Computed values

Compound  Symmetry  System  experiment  Method  Remark  Result
C5H3At2N  Fmm2  on the lattice of C5H3I2N  -  r2SCAN+D3(BJ)  -  bulk modulus K 15 GPa
CdZn3O4  Cm  on the lattice of MgZn3O4  -  r2SCAN meta-GGA  -  electron band mass 0.16 m0
Hf2CrPt  P4/mmm  -  -  DFT (PBEsol)  -  formation energy -0.50 eV/atom
Fe2CrCSn  P4/mmm  +1% biaxial strain in the (001) plane  -  MGGAC  -  magnetic moment 1.18 Bohr magnetons per atom
IrPtNi3Al5  P4mm  -  -  r2SCAN meta-GGA  -  mean atomic volume 12.6 Å³ per atom
Heusler TiCo2Al  -  -  formation enthalpy = -220 kJ/mol (powder, 298 K, high-temperature direct synthesis calorimetry)  LAK  doubtful  formation energy -0.52 eV/atom
D019 WCo3  -  -  volume = 11.69 Å³/atom (diffraction)  EAM (force field)  -  mean atomic volume 12.1 Å³ per atom
Y2IrZn  P4/mmm  -  -  WC  doubtful  Fermi velocity averaged over the Fermi surface 5.229 10⁵ m/s
WNb3C2N2  P3m1  -  -  HSE06 hybrid DFT  -  calculated energy band gap 0.00 eV
Sr2Rh2Pt  Immm  -  -  r2SCAN meta-GGA  -  mean density of states in a window of roughly ±0.2 eV centred on EF 0.706 states/eV per atom
MnFe2SiGe  Pmma  -  -  HSE06 hybrid DFT  doubtful: it includes the strain energy of another functional's geometry  ΔE relative to the P2/m configuration 8.948 meV per atom
SrCd2Cl6  C2/m  -  -  r2SCAN meta-GGA  doubtful  hole conductivity effective mass (directional harmonic mean) 1.786 m0
TiTaRe3  Fmm2  -1.2% biaxial strain in the (001) plane  -  r2SCAN meta-GGA  -  maximum first-shell Ta–neighbour separation r_max 2.747 Å; out-of-plane strain normal to (001) 1.060 %
CuCd2GaS4  I-42m  -0.5% uniaxial strain along [001]  -  HSE06 hybrid DFT  -  cell parameter a 5.616 Å; lattice parameter c 11.21 Å; calculated density 4.568 g cm⁻³; mean NN distance 2.367 Å; min. S–1NN distance 2.299 Å; maximum first-shell S–neighbour separation r_max 2.532 Å
SnSiCo6Ge4  P6/mmm  -  -  DFT (PBEsol)  -  formation energy -0.29 eV/atom
SrV10O15  Cmce  +3% uniaxial strain along [010]  -  GAM  -  magnetic moment 0.85 Bohr magnetons per atom
TiAl7  Fm-3m  -1% biaxial strain in the (001) plane  -  r2SCAN meta-GGA  -  mean density of states in a window of roughly ±0.2 eV centred on EF 0.593 states/eV per atom; energy relative to the unstrained structure 1.509 meV per atom; average in-plane stress (tensile positive) -1.414 GPa
Ba2LaTaO6  R-3  -  -  G0W0+BSE  doubtful  electron–hole binding energy of the lowest direct excitonic state 0.670 eV; first bright exciton energy EX 4.683 eV; index of refraction at 589 nm (excitons included) 2.207
MgCrF5  C2/c  spins up-up-down-down  -  DFT (PBEsol)  -  magnetic moment 0.00 Bohr magnetons per atom
Cs2Ag2NiPdSe4  Pmm2  -  -  r2SCAN meta-GGA  -  mean atomic volume 28.8 Å³ per atom
Sr2ZnO3  P-3m1  -  -  HSE06 hybrid DFT  -  calculated energy band gap 4.01 eV
CuInGaTe4  P222  -  -  HSE06 hybrid DFT  -  mean density of states in a window of roughly ±0.2 eV centred on EF 0.437 states/eV per atom
PbHg3S2Se2  Pmm2  Amm2 order  -  M08-HX  -  calculated energy band gap 3.15 eV
In4AlAs5  Cm  -  -  HSE06 hybrid DFT  -  calculated energy band gap 0.84 eV
wurtzite AlN  P63mc  +4.5% shear strain between [1-100] and [11-20]  -  TM  doubtful: the result may have an error that comes from the set-up or the analysis  hole conductivity effective mass (directional harmonic mean) 0.744 m0
Co2Cu3Ni3  Pm  -  -  PET-OMat-S (machine-learned potential)  -  bulk modulus K 179 GPa
BaZnAlGa2  Imm2  -  -  DFT (PBEsol)  -  mean atomic volume 21.5 Å³ per atom
TiVO4  Pmmm  -  -  r2SCAN meta-GGA  -  mean density of states in a window of roughly ±0.4 eV centred on EF 0.325 states/eV per atom; spin polarisation of the electronic states near the Fermi level 98.81 %; maximum atom-resolved spin moment 1.084 Bohr magnetons
NiCu9  Cm  -3% uniaxial strain along [001]  -  MACE-MPA-0 (machine-learned potential)  -  energy relative to the unstrained structure 3.729 meV per atom; tension-positive uniaxial stress -3.175 GPa
ScNiO3  R3c  -  -  DFT (PBEsol)  -  magnetic moment 0.19 Bohr magnetons per atom
Mg4Sc6HfZr  I4/mmm  -2% biaxial strain in the (001) plane  -  HISS  -  calculated energy band gap 0.00 eV
Na2CuSnCl6  R3  at 0.5 GPa  -  HSE06 hybrid DFT  -  calculated energy band gap 0.00 eV